Task: estimate the HSE06@PBE result for Ga₃InS₄ (P3m1, trigonal).
Answer: calculated energy band gap 1.97 eV

Q: What does LDA give for TiZr₂Ba₃O₉ (P4/mmm, tetragonal)?
A: The calculated energy band gap is 1.80 eV.

Task: estimate the HSE06@PBE result for Mo₂S₃Se (P3̄m1, trigonal) (under +4.5% shear between [11̄00] and [112̄0]).
Answer: calculated energy band gap 1.01 eV
Experiment gives Mo2S3Se (alloy, P63/mmc) an optical gap of 1.79 eV (1 layer, photoluminescence).

Q: What does r2SCAN+D3(BJ)-ATM give for Mo₃P (I4̄2m, tetragonal) (-1.5% uniaxial strain parallel to [001])?
A: The calculated energy band gap is 0.00 eV.
Measurements on unstrained Mo3P (I-42m) find a band gap of 0 eV (a metal, no gap).

Q: What does HSE06@PBE give for NbAgO₃ (Cmcm, orthorhombic)?
A: The calculated energy band gap is 2.88 eV.
Experiment gives NbAgO3 (perovskite) a band gap of 2.8 eV.

Task: estimate the rSCAN result for AlScO₃ (R3c, rhombohedral).
Answer: calculated energy band gap 5.18 eV

Q: What does r2SCAN give for AlGa₂Sb₃ (I4̄m2, tetragonal)?
A: The calculated energy band gap is 0.78 eV.

Q: What does PBE0 give for ZrSi₂N₄ (Pm, monoclinic) (+2% uniaxial strain parallel to [100])?
A: The calculated energy band gap is 3.96 eV.

Q: What does rev-vdW-DF2 give for a nanosheet of GeSb₂Se₂Te₂?
A: The calculated energy band gap is 0.45 eV.

Task: estimate the PBE+D3(BJ) result for AgP2NbSe6 (C2) (remark: doubtful: the gap is so narrow that the bands may be crossed or inverted).
Answer: calculated energy band gap 0.07 eV

Task: estimate the PBE0@PBE result for InGaSe2 (P-6m2).
Answer: calculated energy band gap 1.74 eV

Q: What does LDA give for alpha-Ti (P6₃/mmc, hexagonal) (+2.25% uniaxial deformation along [0001], cell otherwise fixed)?
A: The calculated energy band gap is 0.00 eV.
In the lab, unstrained Ti (P63/mmc) shows a band gap of 0 eV (a metal, no gap).

Task: estimate the PBEsol result for cubic RuSe₂.
Answer: calculated energy band gap 0.16 eV
Experiment gives RuSe2 (Pa-3) an optical gap of 1.0 eV (298 K).

Q: What does AM05 give for GaSc₄Y₃N₈ (Pmmm, orthorhombic) (remark: doubtful: the gap is so narrow that the bands may be crossed or inverted)?
A: The calculated energy band gap is 0.07 eV.

Q: What does r2SCAN give for AlIn₂N₃ (I4̄m2, tetragonal)?
A: The calculated energy band gap is 0.77 eV.

Q: What does r2SCAN give for rock-salt GeTe?
A: The calculated energy band gap is 0.18 eV.
In experiments on GeTe (R3m), the optical gap is 0.8 eV (crystalline, approximate absorption edge, probably Burstein-shifted above the true gap).

Q: What does GW (G₀W₀@PBE) give for α-MgCl₂ (+3% biaxial strain parallel to (0001))?
A: The calculated energy band gap is 7.70 eV.
Experiment gives unstrained MgCl2 (R-3m) a band gap of 9.2 eV.

Task: estimate the HSE06 result for Ti₂BiNaO₆ (P4mm, tetragonal).
Answer: calculated energy band gap 4.13 eV
As measured, Bi0.5Na0.5TiO3 (rhombohedral perovskite, R3c) has a band gap of 3.07 eV (powder, UV-vis absorption).

Q: What does B3LYP give for AlIn₃As₄ (P3m1, trigonal)?
A: The calculated energy band gap is 1.19 eV.

Q: What does r2SCAN+rVV10 give for NaNdBiI (P4/mmm)?
A: The calculated energy band gap is 0.00 eV.

Q: What does HSE06 give for Sc₂CF₂ (P3̄m1, trigonal)?
A: The calculated energy band gap is 1.85 eV.

Task: estimate the PBE0 result for TiZrBiKO₆ (Cm, monoclinic).
Answer: calculated energy band gap 5.03 eV

Q: What does SCAN give for Mg2PbP2 (P-4m2)?
A: The calculated energy band gap is 0.00 eV.

Task: estimate the PBE0@PBE result for Lu₂NAs (P3m1, trigonal).
Answer: calculated energy band gap 2.25 eV

Task: estimate the HSE06 result for rutile-type ZrO2 (P42/mnm).
Answer: calculated energy band gap 5.26 eV
In experiments on ZrO2 (phase not stated), the band gap is 5.8 eV (gate oxide).

Q: What does HSEsol give for PdS2 (Pa-3) (on the lattice of PdSe2)?
A: The calculated energy band gap is 0.00 eV.
Experimentally, unstrained PdS2 (Pbca) has a band gap of 0.7 eV.

Task: estimate the GW (G₀W₀@PBE) result for GaAl3N4 (P3m1) (-1.6% uniaxial strain along [0001]) (remark: doubtful: the step to a band edge, which was taken from another method's bands, may not hold here).
Answer: calculated energy band gap 4.99 eV
Measurements on Al0.75Ga0.25N (alloy, wurtzite, P63mc) find a band gap of 5.25 eV (film, 300 K, deep-UV photoluminescence).

Task: estimate the GW (G₀W₀@PBE) result for WSSe (P3̄m1, trigonal) (-1.2% uniaxial strain parallel to [11̄00]).
Answer: calculated energy band gap 1.14 eV
In the lab, WSSe (P3m1) shows an optical gap of 1.89 eV (film, 1 layer, 4 K, reflectance contrast and photoluminescence).

Q: What does PBEsol give for Mo₂W₅ (I4/mmm, tetragonal) (+2.4% biaxial strain parallel to (001))?
A: The calculated energy band gap is 0.00 eV.

Q: What does AM05 give for TiSiO₄ (Cmmm, orthorhombic) (+1.5% biaxial strain parallel to (010))?
A: The calculated energy band gap is 1.09 eV.

Q: What does PBE0@PBE give for a nanosheet of BaSb₂Te₄?
A: The calculated energy band gap is 1.86 eV.

Task: estimate the PBE result for Bi2YLuO6 (P3m1).
Answer: calculated energy band gap 2.17 eV